Simulation summary

Within DD-r2SCANH, rhombohedral PbCd3Se4 (R3m) (on the lattice of Cd3HgSe4) is found to have a calculated direct band gap of 2.301 eV.

monoclinic HgPbSnO2Cl2 (Cm) was studied in DFT (PBEsol) (remark: doubtful), where its lattice parameter a equals 11.83 Å.

rhombohedral La2SbSe (R-3m) was studied in PET-OMAD-S (machine-learned potential) (remark: without LO-TO splitting), where its top zone-centre optical mode equals 164 cm⁻¹.

trigonal Ga2BP3 (P3m1) was studied in GW (G0W0 from HSE06), where its calculated VBM–CBM gap equals 1.80 eV.

Ag2MgHgF6 (R-3) was studied in DFT (PBEsol) (remark: doubtful), where its relative permittivity ε_r (electronic contribution, averaged over directions) equals 3.434 and its long-wavelength index of refraction (isotropic average) equals 1.853.

Within DFT (r2SCAN), trigonal Ga2Zn2YSr (P-3m1) is found to have a lattice parameter a of 4.457 Å, a c of 7.791 Å, a theoretical density of 5.535 g/cc and a mean nearest-neighbor separation of 2.792 Å.

Within BEEF-vdW, hexagonal BeLiAs (P63mc) (remark: doubtful: the result may have an error that comes from the set-up or the analysis) is found to have a softest optical mode frequency at q = 0 (negative if unstable) of 100.5 cm⁻¹.

Within DFT (r2SCAN), monoclinic Al3Zn3Sb2AsSe3 (Cm) is found to have a mean atomic volume of 25.0 Å³ per atom.

tetragonal Li2KPS4 (I-42m) was studied in SevenNet-0 (machine-learned potential), where its bulk modulus K equals 22 GPa.

TiPtS2Se2 (P-3m1) (at 4.5 GPa) was studied in HSE06+D3(BJ), where its calculated VBM–CBM gap equals 0.00 eV.

Within hybrid DFT (HSE06), trigonal Al3GaAs2Sb2 (P3m1) is found to have an electron effective mass of 0.08 mₑ.

orthorhombic CdBe2SSe2 (Cmc21) (on the lattice of Be2ZnSSe2) was studied in hybrid DFT (HSE06), where its softest optical mode frequency at q = 0 (negative if unstable) equals 61.99 cm⁻¹.

Within hybrid DFT (HSE06), orthorhombic Ga2InNAs2 (Imm2) is found to have a Hill shear modulus of 47.19 GPa, a Young's modulus (Voigt–Reuss–Hill average) of 120.1 GPa, an isotropic Poisson ratio (VRH) of 0.273, an empirically predicted hardness H_V of 7.125 GPa, a longitudinal wave speed c_L in a polycrystal of 5.114 km s⁻¹ and a speed of sound (shear waves, polycrystal) of 2.858 km s⁻¹.

Within DFT (PBEsol), orthorhombic AuKCsSb (Ama2) (remark: doubtful) is found to have a harmonic mean of the directional hole effective masses of 1.260 mₑ.

Within hybrid DFT (HSE06), matlockite (PbFCl) is found to have a calculated VBM–CBM gap of 4.52 eV. In the lab, it shows an optical gap of 4.59 eV (single crystal, transmission edge).

Within hybrid DFT (HSE06), tetragonal AuTa4 (I4/m) (-1% biaxial strain in the (110) plane) is found to have a DOS within ~0.2 eV of E_F of 0.666 states/eV per atom, a total energy per atom referenced to zero strain of 2.653 meV per atom and a half-trace of the in-plane stress tensor (compression negative) of -2.566 GPa.

CGeSi6 (Cm) was studied in DFT (r2SCAN), where its mean atomic volume equals 17.6 Å³ per atom.

Within r2SCAN+SOC, MgCd2BeSSe3 (Pm) is found to have a harmonic mean of the directional hole effective masses of 0.390 mₑ.

Within hybrid DFT (HSE06), orthorhombic GaPO4 (C2221) is found to have a mean atomic volume of 14.9 Å³ per atom. Measurements on it find a volume of 13.89 Å³/atom (diffraction).

VWP2 (Pmc21) was studied in DFT (r2SCAN), where its bulk resistivity at room temperature equals 69.9 μΩ·cm.

Within SCAN, orthorhombic CuNiLuLa (Amm2) is found to have a DOS within ~0.2 eV of E_F of 0.726 states/eV per atom and an avg. Fermi velocity v_F of 3.531 10⁵ m/s.

Within DFT (LDA), tetragonal SnS2 (I-42d) (remark: doubtful: it includes the strain energy of another functional's geometry) is found to have an enthalpy of formation of -0.37 eV/atom. In experiments on SnS2 (P-3m1), the formation enthalpy is -154 kJ/mol, or -0.532 eV/atom (298 K).

FeB-type TiSi was studied in hybrid DFT (HSE06) (remark: without LO-TO splitting), where its top zone-centre optical mode equals 473 cm⁻¹.

Within SevenNet-0 (machine-learned potential), tetragonal ZnSr3O4 (I-42m) (remark: without LO-TO splitting) is found to have a top zone-centre optical mode of 458 cm⁻¹.